{"formula": "HfZr2GeSi2N8", "sg": "Pm", "xc": "DFT (PBE)", "average volume per atom [Å^3/atom]": 14.1}
{"formula": "Y3Al2", "sg": "P42/mnm", "xc": "DFT (PBE)", "average volume per atom [Å^3/atom]": 25.9}
{"formula": "ScSbSe2Te", "sg": "R3m", "xc": "rev-vdW-DF2", "average volume per atom [Å^3/atom]": 27.6}
{"formula": "rock-salt lutetium monoselenide", "xc": "PBE+D3", "average volume per atom [Å^3/atom]": 22.0, "experiment": "volume = 21.67 Å³/atom (diffraction)"}
{"formula": "ordered AlP0.75As0.25", "sg": "Cm", "xc": "DFT (PBE)", "average volume per atom [Å^3/atom]": 21.5}
{"formula": "TiSnS2Se2", "sg": "P2/m", "xc": "DFT-LDA", "average volume per atom [Å^3/atom]": 21.1}
{"formula": "InAl3As3P", "sg": "Cm", "xc": "DFT (PBEsol)", "average volume per atom [Å^3/atom]": 23.4}
{"formula": "trigonal indium sulfide", "sg": "P-3m1", "xc": "PET-OMAD-S+D3(BJ) (machine-learned potential)", "average volume per atom [Å^3/atom]": 21.2, "experiment": "In2S3 (R-3c): volume = 21.83 Å³/atom (diffraction)"}
{"formula": "MoB4", "sg": "Immm", "xc": "SevenNet-0 (machine-learned potential)", "average volume per atom [Å^3/atom]": 8.7}
{"formula": "wurtzite mercury telluride", "xc": "DFT (PBEsol)", "average volume per atom [Å^3/atom]": 34.5, "experiment": "HgTe (F-43m): volume = 34.01 Å³/atom (diffraction)"}
{"formula": "intermetallic Ir3Ni2PtCu3", "sg": "P31m", "xc": "PET-OMat-S (machine-learned potential)", "average volume per atom [Å^3/atom]": 13.2}
{"formula": "MnZnO2 (manganese zinc oxide)", "sg": "P-6m2", "xc": "DFT (PBEsol)", "remark": "not the ground state", "average volume per atom [Å^3/atom]": 12.0}
{"formula": "La3Y3Nb2O14", "sg": "Pm", "xc": "DFT (PBEsol)", "average volume per atom [Å^3/atom]": 13.7}
{"formula": "In8AsPSb6", "sg": "Imm2", "xc": "SevenNet-l3i5 (machine-learned potential)", "average volume per atom [Å^3/atom]": 34.4}
{"formula": "K2NiF4-type barium orthostannate", "xc": "rigid-ion Morse (force field)", "average volume per atom [Å^3/atom]": 16.4, "experiment": "volume = 16.17 Å³/atom (diffraction)"}
{"formula": "intermetallic W2CoIr3", "sg": "R-3m", "xc": "PET-OMat-S (machine-learned potential)", "remark": "not the ground state", "average volume per atom [Å^3/atom]": 14.7}